[r²SCAN] Li₃Sc₃Ag₃AlGa₂ (Imm2): mass density = 5.387 g/cm3, average nearest-neighbour interatomic distance = 2.762 Å, lattice parameter a = 4.543 Å, b-axis lattice constant = 13.63 Å, c-axis lattice parameter = 6.427 Å, mean separation ⟨d⟩ between aluminum and its 8 closest neighbors = 2.781 Å
[LDA] HgPb₃Se₃Te (R3m): V/N = 29.3 Å³/atom
[MACE-MPA-0 (machine-learned potential)] Mn₆Zn₂CN (Fm3̄m): Hill-averaged shear modulus G_H = 74.59 GPa, E_VRH = 188.9 GPa, highest Γ-point phonon frequency of the simulation cell = 579.7 1/cm, formation energy referenced to the Pm3̄m phases of Mn₃ZnC and Mn₃ZnN = 1.430 meV atom⁻¹, ν_H = 0.267, polycrystalline longitudinal elastic wave velocity v_l = 5.799 km s⁻¹
[PET-MAD-S 1.6 (machine-learned potential)] BaMgAg₂Al (I4̄m2): Hill-averaged shear modulus G_H = 15.82 GPa, E_VRH = 42.67 GPa, second-order elastic constant C11 = 66.00 GPa, second-order elastic constant C12 = 32.65 GPa, second-order elastic constant C13 = 41.18 GPa, second-order elastic constant C33 = 60.05 GPa
[PET-MAD-S 1.6 (machine-learned potential)] CaGeTe₂ (R3̄m): second-order elastic constant C44 = 40.48 GPa, ν_H = 0.223, polycrystalline longitudinal elastic wave velocity v_l = 4.016 km s⁻¹, transverse elastic wave velocity in the polycrystal = 2.398 km s⁻¹, elastic Debye temperature θ_D = 254.3 K
[r²SCAN] ZrGaAl₂ (I4/mmm), P = 5 GPa (remark: doubtful): lowest optical phonon frequency at Γ (imaginary shown as negative) = 78.51 1/cm
[PBEsol] 10H-SiC (P3m1), P = 8 GPa: V/N = 10.0 Å³/atom [experiment: SiC (P3m1) at ambient pressure: volume 10.34 Å³/atom (diffraction)]
[CHGNet 0.3.0 (machine-learned potential)] Zn2SeTe (P-4m2), +0.5% uniaxial strain along [001]: V/N = 26.6 Å³/atom
[PET-MAD-S 1.6 (machine-learned potential)] Sc₅Pd (C2/m): formation energy per atom = -0.28 eV per atom
[TASK] Y₂S₂Se (Immm): computed energy gap = 3.08 eV
[mBJ] Pb₂CdS₃ (Immm): computed minimum vertical band gap = 1.985 eV
[r²SCAN] Cd₂Hg₂SeS₂Te (Pm), uniaxial strain ε = +1% along [010]: lattice parameter a = 7.065 Å, b-axis lattice constant = 4.386 Å, c-axis lattice parameter = 7.452 Å, mass density = 6.447 g/cm3, average nearest-neighbour interatomic distance = 2.613 Å, shortest bond length from Te to its first coordination sphere = 2.790 Å